Calculations on Sn2Ge3Pb3 (space group P3m1) with MACE-MPA-0 (machine-learned potential) yield an E_f of 0.2 eV/atom. With PET-OMAD-S (machine-learned potential), we obtain for GaInSeTe (space group Fmmm, No. 69) an E_f of -0.4 eV/atom. With revTPSS, we obtain for GaB₅N₆ (space group P6̄2m, No. 189) (remark: doubtful: it includes the strain energy of another functional's geometry) an E_f of -0.9 eV/atom. Calculations on PbSi₅C₃Ge₃ (space group P3m1, No. 156) with MACE-MPA-0 (machine-learned potential) yield an E_f of 0.2 eV/atom. With r2SCAN, we obtain for Ga₇BN₈ (space group Pm, No. 6) an E_f of -0.6 eV/atom. With RPBE, we obtain for LiSi (lithium monosilicide) (space group Fd3̄m, No. 227) an E_f of 0.1 eV/atom. Measurements on LiSi (I41/a) find a formation enthalpy of -36.61 kJ/mol (powder, 298 K). With PBEsol, we obtain for Zn3HgTe4 (space group Amm2) (Ima2 order) an E_f of -0.3 eV/atom. Calculations on intermetallic Ag₃Bi (space group Pm3̄m, No. 221) with PBE yield an E_f of 0.1 eV/atom.